Calculations on a neutral Ga-on-In antisite (site 1 of 2) in In2Ga2Al3Sb7 in P1 (28-atom cell) with GW (G₀W₀@r²SCAN) yield a theoretical largest spacing between adjacent energy levels near the Fermi level of 1.163 eV and a theoretical energy separation between the highest filled and lowest empty states of 1.163 eV.

Calculations on PbCd2STe2 in No. 156 with DFT-HSE06 yield a theoretical largest spacing between adjacent energy levels near the Fermi level of 1.538 eV and a theoretical energy separation between the highest filled and lowest empty states of 1.538 eV.

Calculations on Sr_K in Rb3KAg2Sb2 in No. 6 (1 out of 4) with DFT-r2SCAN yield a theoretical largest spacing between adjacent energy levels near the Fermi level of 1.384 eV and a theoretical energy separation between the highest filled and lowest empty states of 0.000 eV.

With GW (G₀W₀@r²SCAN), we obtain for neutral Kr_i in thallium trichlorostannate in No. 2 (30-atom simulation cell) a theoretical largest spacing between adjacent energy levels near the Fermi level of 3.677 eV and a theoretical energy separation between the highest filled and lowest empty states of 3.677 eV.

When undoped AlN (zincblende, F-43m) is measured, the band gap is 5.4 eV (0 K). With DFT-HSE06, we obtain for Ru substituting for Al in AlN in F-43m (6.25% Ru) (remark: doubtful) a theoretical largest spacing between adjacent energy levels near the Fermi level of 1.998 eV, a cell spin magnetic moment of 0.251 Bohr magnetons and a largest on-site spin moment of 0.118 Bohr magnetons.

Experiment gives undoped BeO (wurtzite, P63mc) a band gap of 10.6 eV. Calculations on Ge_O in bromellite (beryllia) (1 out of 24) with PBEsol+D3(BJ) yield a theoretical largest spacing between adjacent energy levels near the Fermi level of 3.390 eV and a theoretical energy separation between the highest filled and lowest empty states of 0.633 eV.

Calculations on Cu2SiSe3 in No. 36 with BEEF-vdW yield a theoretical largest spacing between adjacent energy levels near the Fermi level of 0.650 eV and a theoretical energy separation between the highest filled and lowest empty states of 0.650 eV.

Experiment gives ScCuO2 (3-layer polytype, R-3m) an optical gap of 3.88 eV (powder, UV-vis absorption spectra). With WC, we obtain for 2H-ScCuO2 a theoretical largest spacing between adjacent energy levels near the Fermi level of 2.325 eV and a theoretical energy separation between the highest filled and lowest empty states of 2.325 eV.